{"compound": "tetragonal Al₃Cu₂Ir", "space_group": "P4/mmm", "method": "PET-OMAD-S (machine-learned potential)", "remark": "without LO-TO splitting", "highest zone-center phonon frequency [cm-1]": 380}
{"compound": "silver subfluoride (Ag₂F)", "space_group": "P-3m1", "system": "+2% [1-100] uniaxial strain", "method": "MACE-MPA-0 (machine-learned potential)", "remark": "without LO-TO splitting", "highest zone-center phonon frequency [cm-1]": 242}
{"compound": "B2 CuPd", "system": "-1% [110] uniaxial strain", "method": "PBEsol", "remark": "without LO-TO splitting", "highest zone-center phonon frequency [cm-1]": 227}
{"compound": "cubic NiHfGe", "space_group": "F-43m", "method": "PBEsol", "remark": "without LO-TO splitting", "highest zone-center phonon frequency [cm-1]": 250}
{"compound": "tetragonal Co₂RuNb", "space_group": "P4/mmm", "method": "r2SCAN", "remark": "without LO-TO splitting", "highest zone-center phonon frequency [cm-1]": 237}
{"compound": "hcp Zn", "system": "at a pressure of 12 GPa", "method": "PBEsol", "remark": "without LO-TO splitting", "highest zone-center phonon frequency [cm-1]": 192, "lab value": "Zn (hcp, P63/mmc) at ambient pressure: highest zone-centre phonon = 4.57 THz (80 K, Γ3+ mode)"}
{"compound": "LiRuIn2", "space_group": "Fm-3m", "method": "PET-OMAD-S (machine-learned potential)", "remark": "without LO-TO splitting", "highest zone-center phonon frequency [cm-1]": 342}
{"compound": "rhombohedral LaCsS₂", "space_group": "R-3m", "method": "PET-OMAD-S (machine-learned potential)", "remark": "without LO-TO splitting", "highest zone-center phonon frequency [cm-1]": 221}
{"compound": "α-Ti", "space_group": "P63/mmc", "system": "-2.4% biaxial strain in the (0001) plane", "method": "spline MEAM (force field)", "remark": "without LO-TO splitting", "highest zone-center phonon frequency [cm-1]": 210}
{"compound": "hcp Re", "space_group": "P6₃/mmc", "system": "+2.4% (0001) biaxial strain, out-of-plane dimension fixed", "method": "PET-OMAD-S (machine-learned potential)", "remark": "without LO-TO splitting", "highest zone-center phonon frequency [cm-1]": 135}
{"compound": "trigonal WHfSi", "space_group": "P3m1", "method": "PET-MAD-S 1.6 (machine-learned potential)", "remark": "without LO-TO splitting", "highest zone-center phonon frequency [cm-1]": 422}
{"compound": "cristobalite-type BPO₄", "method": "PET-OMAD-S (machine-learned potential)", "remark": "without LO-TO splitting", "highest zone-center phonon frequency [cm-1]": 1090}
{"compound": "rhombohedral Al₄P₃As", "space_group": "R3m", "method": "PET-MAD-S 1.6 (machine-learned potential)", "remark": "without LO-TO splitting", "highest zone-center phonon frequency [cm-1]": 466}
{"compound": "antifluorite Li2Se", "space_group": "Fm-3m", "method": "SCAN", "remark": "without LO-TO splitting", "highest zone-center phonon frequency [cm-1]": 346}
{"compound": "cubic AlIrAgTi", "space_group": "F-43m", "method": "LDA", "remark": "without LO-TO splitting", "highest zone-center phonon frequency [cm-1]": 282}
{"compound": "hexagonal PtNb", "space_group": "P6₃/mmc", "method": "PBEsol", "remark": "without LO-TO splitting", "highest zone-center phonon frequency [cm-1]": 218}
{"compound": "tetragonal Ru₂NbTa", "space_group": "P4/mmm", "method": "MACE-MPA-0 (machine-learned potential)", "remark": "without LO-TO splitting", "highest zone-center phonon frequency [cm-1]": 183}
{"compound": "tetragonal AlCuIr₂", "space_group": "P4/mmm", "method": "PET-OMAD-S (machine-learned potential)", "remark": "without LO-TO splitting", "highest zone-center phonon frequency [cm-1]": 317}
{"compound": "trigonal HfZr₂N₃", "space_group": "P-3m1", "method": "PBEsol", "remark": "without LO-TO splitting", "highest zone-center phonon frequency [cm-1]": 528}
{"compound": "rhombohedral NbZrSi₂", "space_group": "R-3m", "method": "SevenNet-0 (machine-learned potential)", "remark": "doubtful: it relaxed to a cell whose proportions differ from the given one's by over 8%; without LO-TO splitting", "highest zone-center phonon frequency [cm-1]": 368}
{"compound": "rhombohedral Al₂ScBiN₄", "space_group": "R-3m", "method": "PET-OMAD-S (machine-learned potential)", "remark": "without LO-TO splitting", "highest zone-center phonon frequency [cm-1]": 667}
{"compound": "rock-salt ScSb", "space_group": "Fm-3m", "method": "PBE", "remark": "without LO-TO splitting", "highest zone-center phonon frequency [cm-1]": 208}
{"compound": "tetragonal RuMoNb₂", "space_group": "P4/mmm", "method": "r2SCAN", "remark": "without LO-TO splitting", "highest zone-center phonon frequency [cm-1]": 266}
{"compound": "B3 ZnO", "system": "(111) in-plane biaxial strain of +4.5%", "method": "PBEsol", "remark": "without LO-TO splitting", "highest zone-center phonon frequency [cm-1]": 360, "lab value": "ZnO (P63mc): highest zone-centre phonon = 552 cm⁻¹ (the silent B1 mode, at 10 K, by inelastic neutron scattering, on a single crystal)"}
{"compound": "Cd2ZnGe", "space_group": "F-43m", "method": "r2SCAN", "remark": "without LO-TO splitting", "highest zone-center phonon frequency [cm-1]": 105}
{"compound": "tetragonal AlPt₂Ta", "space_group": "P4/mmm", "method": "PBEsol", "remark": "without LO-TO splitting", "highest zone-center phonon frequency [cm-1]": 311}
{"compound": "cubic Ir₃Hf", "space_group": "Pm-3m", "system": "(001) in-plane biaxial strain of -1.2%", "method": "PET-OMAD-S (machine-learned potential)", "remark": "without LO-TO splitting", "highest zone-center phonon frequency [cm-1]": 184}
{"compound": "D022-Ga₃Ti", "method": "PET-OMAD-S (machine-learned potential)", "remark": "without LO-TO splitting", "highest zone-center phonon frequency [cm-1]": 266}
{"compound": "pyrite FeS₂", "method": "PET-OMAD-S (machine-learned potential)", "remark": "without LO-TO splitting", "highest zone-center phonon frequency [cm-1]": 428, "lab value": "highest zone-centre phonon = 430 cm⁻¹ (pyrite, cubic, single crystal, 300 K, micro-Raman)"}
{"compound": "hexagonal HfWN₂", "space_group": "P-6m2", "method": "PET-OMAD-S (machine-learned potential)", "remark": "without LO-TO splitting", "highest zone-center phonon frequency [cm-1]": 584}
{"compound": "tetragonal W₂NbTa", "space_group": "P4/mmm", "method": "PBEsol", "remark": "without LO-TO splitting", "highest zone-center phonon frequency [cm-1]": 242}
{"compound": "cuprite Cu₂O", "system": "+1% [001] uniaxial strain", "method": "PBEsol", "remark": "without LO-TO splitting", "highest zone-center phonon frequency [cm-1]": 657, "lab value": "unstrained Cu2O (cuprite, Pn-3m): highest zone-centre phonon = 605 cm⁻¹ (single crystal, infrared reflectance with Kramers-Kronig transformation)"}